DFT results

(100) t-hafnia surface, d_slab = 16.0 Å by DFT-PBEsol -> average nearest-neighbor distance ⟨dNN⟩ 2.035 Å, film thickness t from the outermost nuclear positions 14.61 Å, shortest interatomic contact 1.997 Å
(001) scheelite-type NaO4I surface, d_slab = 8.8 Å by DFT-PBEsol -> theoretical band-gap energy 2.15 eV
LaO (lanthanum monoxide) (Fm-3m, no. 225), (110) surface, d_slab = 9.0 Å by DFT-PBEsol -> average nearest-neighbor distance ⟨dNN⟩ 2.456 Å, film thickness t from the outermost nuclear positions 7.160 Å, shortest interatomic contact 2.385 Å
Ca2CuO2Br2 (I4/mmm) by RPBE -> theoretical band-gap energy 0.00 eV
TiMn2Sn (Ama2), (100) surface, 8.8 Å film by DFT-PBEsol (remark: doubtful) -> electron work function 4.31 eV
B33 ZrNi (Cmcm) by DFT-PBEsol -> lattice parameter along the a axis 3.259 Å, b 9.867 Å, c lattice constant 4.020 Å, crystallographic density Dx 7.704 g/cm^3, average nearest-neighbor distance ⟨dNN⟩ 2.618 Å, shortest interatomic contact 2.589 Å; vs experimental value: a = 3.262, b = 9.972, c = 4.103 Å (orthorhombic Cmcm, 300 K, powder XRD, on the paper's own axes)
CeZrNi4 (F-43m) by DFT-PBEsol -> lattice parameter along the a axis 6.972 Å
Th2SbN2 (I4/mmm, no. 139), Bi-on-Sb substitution, biaxial ε∥ = -2% on (001), doping level 1/5 by MACE-MPA-0 (machine-learned potential) -> ΔE_sub 0.16 eV
CoNiSi4 (R-3m, no. 166), neutral Co antisite on the Si site (10-fold site), 24-atom supercell by DFT (LDA) -> density of states N(E) averaged over approximately EF ± 0.4 eV 0.372 states/eV per atom, spin polarization near the Fermi level -3.23 %, net spin magnetization integrated over the cell 0.756 Bohr magnetons, maximum spin magnetic moment on a single atom 0.536 Bohr magnetons
BiScSTe2, Zn-on-Sc substitution in a sheet, 25% Zn doping by HSE03 (remark: doubtful) -> net spin magnetization integrated over the cell 0.000 Bohr magnetons, maximum spin magnetic moment on a single atom 0.000 Bohr magnetons
MgZnGeSiN4 (P1, no. 1) by PET-MAD-S 1.6+D3(BJ) (machine-learned potential) -> cell volume per atom 10.9 Å³/atom
CuPt-ordered In0.5Ga0.5Sb, neutral Ga antisite on the Sb site (next to 1 Ga and 3 In), supercell size: 28 atoms, reference: pure elements by DFT-PBEsol (remark: doubtful: it includes the strain energy of another functional's geometry) -> formation enthalpy 1.29 eV
beta-bismuth monoiodide, neutral interstitial Bi, 24-atom supercell by PBE+D3(BJ) -> theoretical occupied-unoccupied gap 0.000 eV
(11-20) NiCuAl3 surface (P-3m1, no. 164), d_slab = 6.1 Å by DFT-PBEsol -> electron work function 4.75 eV
ordered ZnS0.5Se0.5 (P-4m2, no. 115), neutral Zn vacancy defect, supercell size: 32 atoms, reference: pure elements by MACE-MPA-0 (machine-learned potential) -> formation enthalpy 2.68 eV
MoSeTe (P63mc), sheet, 2 layers by optB86b-vdW (remark: doubtful) -> ionisation energy 5.62 eV